Simulation summary

RuCrZrTa in P4mm | r²SCAN+rVV10 | total magnetic moment per atom: 0.20 Bohr magnetons per atom
cubic TaKO3, -0.75% biaxial strain in the (110) plane | WC | atomic volume: 12.5 Å³/atom [measured: unstrained TaKO3 (Pm-3m): volume = 12.69 Å³/atom (298 K, diffraction)]
Zn2Au2Ba3As4 in P-3m1 | BLYP | B0: 47 GPa
Cr2CuRuNi2Ga2 in C222 | PBEsol+DMFT (remark: not the ground state) | largest long-lived d-shell local moment in the paramagnetic state: 2.626 μB | largest equal-time local magnetic moment of any d shell: 3.113 μB
Hf2TiSe6 in R-3, +1.5% biaxial strain in the (0001) plane | rVV10 (remark: doubtful: the gap is so narrow that the bands may be crossed or inverted) | theoretical energy band gap: 0.04 eV
CaCu2Al in R-3m | PBEsol | lowest Γ-point phonon frequency excluding acoustic modes (imaginary reported as negative): 116.0 1/cm | phonon-limited in-plane resistivity ρab at 300 K: 5.201 μΩ cm | phonon-limited resistivity along the c axis at 300 K: 20.55 μΩ cm | EPC constant λ: 0.300 | electronic mean free path at T = 300 K: 14.84 nm
ordered Si0.5Ge0.5O2 in P1, +0.5% biaxial strain in the (100) plane | PBEsol | static k value: 5.5
AlPd2LaMg in I-4m2 | PBEsol | formation energy from the elements: -0.71 eV atom⁻¹